DFT-r2SCAN gives WO3 in Pm-3m a calculated largest gap near E_F of 0.789 eV and a calculated highest occupied to lowest unoccupied eigenvalue gap of 0.789 eV. In experiments on WO3 (monoclinic, P21/c), the band gap is 2.8 eV. HSE06@PBE gives H_{i}^× in K4NaCl5 in I4/m, No. 87 (supercell size: 30 atoms) a calculated largest gap near E_F of 3.799 eV, a calculated highest occupied to lowest unoccupied eigenvalue gap of 3.799 eV, a net μ_spin per cell of 1 μB and a largest on-site spin moment of 0.238 μB. DFT-HSE06 predicts that Bi_{Ge} in GeSiC2 in P-6m2, No. 187 (1 out of 9) has a calculated largest gap near E_F of 1.004 eV, a calculated highest occupied to lowest unoccupied eigenvalue gap of 0.479 eV, a net μ_spin per cell of 0.988 μB and a largest on-site spin moment of 0.121 μB. r²SCAN+D4 predicts that Te substituting for Br in Cs2IBr in P4/mmm (1 in 8) has a calculated largest gap near E_F of 3.423 eV and a calculated highest occupied to lowest unoccupied eigenvalue gap of 0.000 eV. DFT-r2SCAN gives V_{O}^× (site 2 of 5) in MgZn4O5 in Cm, No. 8 (supercell size: 30 atoms) a calculated largest gap near E_F of 2.047 eV and a calculated highest occupied to lowest unoccupied eigenvalue gap of 2.047 eV. Experimentally, Mg0.2Zn0.8O (wurtzite, P63mc) has a band gap of 3.58 eV (film, 300 K, UV-Vis transmittance and reflectance). PBE+D3(BJ) predicts that InGaPAs in Cm has a calculated largest gap near E_F of 0.443 eV and a calculated highest occupied to lowest unoccupied eigenvalue gap of 0.443 eV. DFT-PBE predicts that MoSSe in P3m1, No. 156 has a calculated largest gap near E_F of 0.595 eV and a calculated highest occupied to lowest unoccupied eigenvalue gap of 0.595 eV. Experimentally, MoSSe (P3m1) has an optical gap of 1.68 eV (film, 1 layer, photoluminescence). DFT-r2SCAN predicts that Mg2SSe in P-4m2, No. 115 has a calculated largest gap near E_F of 3.476 eV and a calculated highest occupied to lowest unoccupied eigenvalue gap of 3.476 eV. HSE06@PBE predicts that a neutral Se vacancy (next to 3 W) in MoWS3Se in P3m1 (36-atom cell) has a calculated largest gap near E_F of 1.117 eV and a calculated highest occupied to lowest unoccupied eigenvalue gap of 1.117 eV. HSE06+D4 predicts that V_{Si}^× in ringwoodite (Mg2SiO4) (supercell size: 56 atoms) has a calculated largest gap near E_F of 4.174 eV, a calculated highest occupied to lowest unoccupied eigenvalue gap of 1.697 eV, a net μ_spin per cell of 4 μB and a largest on-site spin moment of 0.748 μB. In experiments on undoped Mg2SiO4 (forsterite, Pnma), the band gap is 8.4 eV (single crystal). DFT-HSE06 gives a two-dimensional crystal of Ga2SeS a calculated largest gap near E_F of 2.936 eV and a calculated highest occupied to lowest unoccupied eigenvalue gap of 2.936 eV. HSE06@PBE gives Mg2Zn3O5 in R3m, No. 160 a calculated largest gap near E_F of 3.064 eV and a calculated highest occupied to lowest unoccupied eigenvalue gap of 3.064 eV. Experimentally, Zn0.6Mg0.4O (alloy, wurtzite, P63mc) has an optical gap of 4.35 eV (film, 298 K, approximate, excitonic absorption edge, barrier layers, optical transmittance). HSEsol gives V_{Al}^× in wurtzite AlAs (supercell size: 72 atoms) a calculated largest gap near E_F of 1.314 eV and a largest on-site spin moment of 0.301 μB. When undoped AlAs (F-43m) is measured, the band gap is 2.16 eV (298 K). HSE06@PBE predicts that a two-dimensional crystal of Ga8Se7S has a calculated largest gap near E_F of 2.962 eV and a calculated highest occupied to lowest unoccupied eigenvalue gap of 2.962 eV. PBE+D3(BJ) predicts that a neutral Te-on-Se antisite (site 4 of 6) in W3MoSe6Te2 in Pm (24-atom cell) has a calculated largest gap near E_F of 0.709 eV and a calculated highest occupied to lowest unoccupied eigenvalue gap of 0.709 eV. DFT-PBEsol predicts that La_{Sr} in tausonite (SrTiO3) (1 out of 8) has a calculated largest gap near E_F of 2.067 eV and a calculated highest occupied to lowest unoccupied eigenvalue gap of 0.000 eV. Experiment gives undoped SrTiO3 (cubic perovskite, Pm-3m) a band gap of 3.2 eV. GFN1-xTB (tight binding) predicts that N_{C} (site 2 of 3) in SiGe5C6 in P31m, No. 157 (1 out of 18) has a calculated largest gap near E_F of 2.002 eV and a calculated highest occupied to lowest unoccupied eigenvalue gap of 0.000 eV. HSE06+D3(BJ) gives SnSi4C5 in I-4, No. 82 a calculated largest gap near E_F of 2.497 eV and a calculated highest occupied to lowest unoccupied eigenvalue gap of 2.497 eV. DFT-PBE gives H_{i}^× in Se in P3121, No. 152 (supercell size: 27 atoms) a calculated largest gap near E_F of 0.209 eV and a calculated highest occupied to lowest unoccupied eigenvalue gap of 0.000 eV. In experiments on undoped Se (grey (trigonal), P3121), the band gap is 1.8 eV. HSE06@PBE predicts that F_{i}^× in rutile-type ZnF2 (supercell size: 24 atoms) (remark: doubtful) has a calculated largest gap near E_F of 3.197 eV. In experiments on undoped ZnF2 (P42/mnm), the band gap is 7.0 eV. DFT-PBE predicts that V_{Sb}^× in AlSb in P3m1, No. 156 (+1% biaxial strain in the (0001) plane, 36-atom supercell) (remark: doubtful) has a calculated largest gap near E_F of 0.412 eV. Experimentally, undoped AlSb (phase not stated) has a band gap of 1.6 eV (indirect, approximate absorption edge, optical absorption). DFT-PBE predicts that tungsten-site vanadium (site 1 of 2) in SrCaW2O8 in I-4, No. 82 (1 out of 4) has a calculated largest gap near E_F of 3.371 eV and a calculated highest occupied to lowest unoccupied eigenvalue gap of 0.000 eV. HSE03 gives wurtzite InN in P63mc a calculated largest gap near E_F of 0.458 eV and a calculated highest occupied to lowest unoccupied eigenvalue gap of 0.458 eV. In experiments on it, the band gap is 0.7 eV (approximate). WC gives Si_{S}^× in tetragonal SiS2 (supercell size: 24 atoms) a calculated largest gap near E_F of 1.192 eV and a calculated highest occupied to lowest unoccupied eigenvalue gap of 0.583 eV. HSE06@PBE predicts that Cd_{Zn} (site 5 of 5) in Mg3Zn5S8 in Pm, No. 6 (1 out of 10) has a calculated largest gap near E_F of 3.415 eV and a calculated highest occupied to lowest unoccupied eigenvalue gap of 3.415 eV. PBE+D3(BJ) predicts that Si_{Ga} (site 2 of 3) in InGa3O6 in Cm, No. 8 (dopant: Si, 8.33%) has a calculated largest gap near E_F of 1.557 eV and a calculated highest occupied to lowest unoccupied eigenvalue gap of 0.000 eV. Experimentally, (In0.25Ga0.75)2O3 (alloy) has a band gap of 4.55 eV (PLD film). DFT-r2SCAN gives a neutral Ti-on-Zr antisite in Ba2ZrTiO6 in Fm-3m (40-atom cell) a calculated largest gap near E_F of 2.853 eV and a calculated highest occupied to lowest unoccupied eigenvalue gap of 2.853 eV. As measured, undoped Ba2ZrTiO6 (alloy, Pm-3m) has a band gap of 3.3 eV (diffuse reflectance). DFT-PBE predicts that W4Se7Te in Pm has a calculated largest gap near E_F of 0.795 eV and a calculated highest occupied to lowest unoccupied eigenvalue gap of 0.795 eV. DFT-PBEsol gives ScAlCO in R-3m, No. 166 a calculated largest gap near E_F of 0.321 eV and a calculated highest occupied to lowest unoccupied eigenvalue gap of 0.321 eV. PBE+D3 gives Mg2PCl in R3m, No. 160 a calculated largest gap near E_F of 0.300 eV and a calculated highest occupied to lowest unoccupied eigenvalue gap of 0.300 eV. DFT-r2SCAN predicts that Be3Te2S in Cc, No. 9 has a calculated largest gap near E_F of 2.385 eV and a calculated highest occupied to lowest unoccupied eigenvalue gap of 2.385 eV. DFT-PBEsol gives Y_{Ba} in cubic BaF2 in Fm-3m, No. 225 (1 out of 8) a calculated largest gap near E_F of 5.940 eV and a calculated highest occupied to lowest unoccupied eigenvalue gap of 0.000 eV. When undoped BaF2 (cubic fluorite, Fm-3m) is measured, the band gap is 11.0 eV.